Computed values

[DFT-PBEsol] barium strontium silicide (BaSrSi4) (space group C2221, no. 20): formation energy from the elements = -0.42 eV atom⁻¹
[DFT-PBEsol] cadmium zinc telluride (Cd3ZnTe4) (space group P-4m2, no. 115): lowest optical phonon frequency at Γ (imaginary shown as negative) = 34.53 cm-1, average lattice thermal conductivity at 300 K = 4.678 W m⁻¹ K⁻¹, κL perpendicular to c at 300 K = 4.905 W m⁻¹ K⁻¹, lattice thermal conductivity parallel to c (300 K) = 4.223 W m⁻¹ K⁻¹, isotopically pure lattice thermal conductivity κ_pure at 300 K, averaged over x, y and z = 4.766 W m⁻¹ K⁻¹
[TM] pyrochlore In2Ge2O7: volume per atom = 10.7 Å3/atom [measured: In2Ge2O7 (C2/m): volume = 12.54 Å³/atom (diffraction)]
[DFT (LDA)] cubic Na3Sb (space group Fm-3m, no. 225), +1% uniaxial strain along [001]: calculated band gap Eg = 0.57 eV [measured: Na3Sb (hexagonal, Na3As type, P63/mmc): band gap = 1.1 eV (n-type)]